Computed values

Compound  Symmetry  System  Theory  Remark  Result  expt.
monoclinic InGa2AlN2Sb2  Pm, no. 6  -  PET-MAD-S 1.6 (machine-learned potential)  -  polycrystalline shear modulus in the Voigt-Reuss-Hill approximation 25.39 GPa; polycrystalline Young's modulus (Hill) 67.72 GPa; ν_VRH 0.334; longitudinal sound velocity v_l (polycrystalline) 4.188 km s⁻¹; isotropic aggregate V_S 2.093 km s⁻¹; elastic Debye temperature θ_D 258.4 K  -
Sr3As2P  P-62m  -  DFT (r2SCAN)  -  formation energy from the elements -1.29 eV atom⁻¹  -
BeHg2MgTe4  I-4  -  DFT (r2SCAN)  -  computed E_gap 1.22 eV  -
tetragonal VAg  P4/nmm, no. 129  using the TiAg cell parameters  hybrid DFT (HSE06)  -  magnetization M 0.61 μB per atom  -
monoclinic AcAg2BSe2S2  C2, no. 5  -  DFT (r2SCAN)  -  formation energy from the elements -0.95 eV atom⁻¹  -
tetragonal Rb2NbSeBrCl4  I4mm, no. 107  -  DFT (r2SCAN)  -  V/N 30.3 Å3/atom  -
monoclinic K2H2Te  C2/c, no. 15  -  PBEsol+SOC  doubtful  hole effective mass m_h* harmonically averaged over directions 1.822 m_0  -
tetragonal ZrInZn2  I-4m2, no. 119  -  MACE-MPA-0 (machine-learned potential)  -  elastic stiffness coefficient c44 23.40 GPa; ν_VRH 0.381; longitudinal sound velocity v_l (polycrystalline) 3.822 km s⁻¹; isotropic aggregate V_S 1.678 km s⁻¹; elastic Debye temperature θ_D 210.2 K  -
rhombohedral Sb2S2Se  R-3m, no. 166  -  HSE06+D3  -  cell length a 3.915 Å; lattice constant c 28.66 Å; mass per unit volume 5.061 g cm⁻³; average nearest-neighbor distance ⟨d_NN⟩ 2.714 Å; shortest S–X distance (X in the first shell) 2.652 Å; longest S–X distance (X = first-shell neighbor) 2.652 Å  -
Ba2CuZnGe2  P-6m2  -  DFT (PBEsol)  without LO-TO splitting  highest Γ-point phonon frequency 201 cm⁻¹  -
NbPdGa  I4mm  -  DFT (PBEsol)  -  density of states within about 0.2 eV of the Fermi energy 0.390 states/eV per atom; Fermi velocity averaged over the Fermi surface 5.029 10⁵ m/s; polycrystalline shear modulus in the Voigt-Reuss-Hill approximation 76.90 GPa; polycrystalline Young's modulus (Hill) 202.9 GPa; elastic stiffness coefficient c11 278.9 GPa; elastic stiffness coefficient c12 124.5 GPa  -
cubic HfAuZn2  F-43m, no. 216  -  PET-OMat-S (machine-learned potential)  -  V/N 17.1 Å3/atom  -
hexagonal Sc2SbBi  P63/mmc, no. 194  under 2 GPa pressure  DFT (r2SCAN)  without LO-TO splitting  highest Γ-point phonon frequency 261 cm⁻¹  -
orthorhombic Hg3ZnS2Te2  Pmm2, no. 25  -  OFR2  -  V/N 28.2 Å3/atom  -
rhombohedral In2Ga3As2Sb3  R3m, no. 160  under biaxial strain of -1% in the (10-10) plane  PET-OMAD-S (machine-learned potential)  -  V/N 28.1 Å3/atom  -
hexagonal CdO  P63/m, no. 176  -  DFT (PBEsol)  -  V/N 19.7 Å3/atom  CdO (Fm-3m): volume = 12.94 Å³/atom (diffraction)
tetragonal TiMnGa  I4mm, no. 107  using the VMnGa cell parameters  DFT (PBEsol)  -  lowest Γ-point phonon frequency excluding acoustic modes (imaginary reported as negative) 230.3 cm⁻¹  -
cubic Pt4Si3Ge5  P-43m, no. 215  -  DFT (PBEsol)  doubtful  alloy formation enthalpy from the Fm-3m parent compounds PtSi2 and PtGe2 24.96 meV/atom  -
hexagonal ScRu3B2  P6/mmm, no. 191  -  hybrid DFT (HSE06)  -  elastic stiffness coefficient c33 474.4 GPa; elastic stiffness coefficient c44 131.5 GPa; ν_VRH 0.322; longitudinal sound velocity v_l (polycrystalline) 6.916 km s⁻¹; isotropic aggregate V_S 3.541 km s⁻¹; elastic Debye temperature θ_D 510.5 K  -
Ti3Mg2  R-3m  -1.6% biaxial strain in the (0001) plane  EAM (force field)  without LO-TO splitting  highest Γ-point phonon frequency 341 cm⁻¹  -
δ-AuSn  -  -  PET-MAD-S 1.6 (machine-learned potential)  -  lowest Γ-point phonon frequency excluding acoustic modes (imaginary reported as negative) 47.73 cm⁻¹  -
monoclinic Ag2Al2SSe3  C2, no. 5  +2.4% strain applied along the [100] axis  DFT (PBEsol)  -  V/N 23.2 Å3/atom  -
cubic Ru4Zn3NiP4  P-43m, no. 215  -  DFT (LDA)  -  computed E_gap 0.00 eV  -
hexagonal Na2AgInSe2  P-6m2, no. 187  using the Na2AgAuSe2 cell parameters  DFT (PBEsol)  -  density of states within about 0.2 eV of the Fermi energy 0.278 states/eV per atom  -